Calculated properties

Zr3Co3GeSi2 in P-62m / r2SCAN / formation energy: -0.72 eV/atom
K2Na3B3 in P4/mmm, without spin polarization / r2SCAN / formation energy: 0.00 eV/atom
Cs2BeMoO4 in I-4 / r2SCAN / formation energy: -1.96 eV/atom
TiC in P63/mmc / r2SCAN / formation energy: -0.75 eV/atom [measured: TiC (Fm-3m): formation enthalpy = -184.6 kJ/mol (298 K)]
Ti3CrC in Pm-3m / r2SCAN / formation energy: -0.29 eV/atom
MgOs2Zn5 in Amm2 / r2SCAN / formation energy: 0.10 eV/atom
ThTi6N2 in P21212 / r2SCAN / formation energy: -0.95 eV/atom
TiSO4 in Fmm2 / r2SCAN+U+rVV10 / formation energy: -2.22 eV/atom
spinel Si3N4 / r2SCAN / formation energy: -1.12 eV/atom [measured: formation enthalpy = -776 kJ/mol (powder, oxide melt drop solution calorimetry)]
Cs2RbK6P3 in P-3m1 / LAK / formation energy: -0.34 eV/atom
B20 RhSi in P213 / r2SCAN / formation energy: -0.81 eV/atom [measured: formation enthalpy = -122.17 kJ/mol]
CuAuCrO5 in Pnma / r2SCAN+U / formation energy: -1.05 eV/atom
NbP2Se6 in P1 / r2SCAN+rVV10 / formation energy: -0.35 eV/atom
Cr4Tc2NiAl2B6 in Cmmm / PBEsol / formation energy: -0.55 eV/atom
Si3BN5 in P-6 / r2SCAN / formation energy: -1.17 eV/atom
Fe12Pd4N3 in Pmm2 / r2SCAN / formation energy: -0.11 eV/atom